Simulation summary

Within HSE06 hybrid DFT, PtRhSr₂N [P4/mmm, No. 123] is found to have a calculated energy gap of 0.00 eV.
α-V2O5 [Pmmn] was studied in r²SCAN+rVV10, where its calculated energy gap equals 2.05 eV. In the lab, it shows an optical gap of 2.47 eV (orthorhombic alpha-V2O5, powder, UV-Vis absorption).
Li₃FeVP₂O₈F₂ [P1̄, No. 2] was studied in HSE06 hybrid DFT, where its calculated energy gap equals 1.97 eV.
Within HSE06 hybrid DFT, Pd₃NiTe₈ [C2/m, No. 12] is found to have a calculated energy gap of 0.00 eV.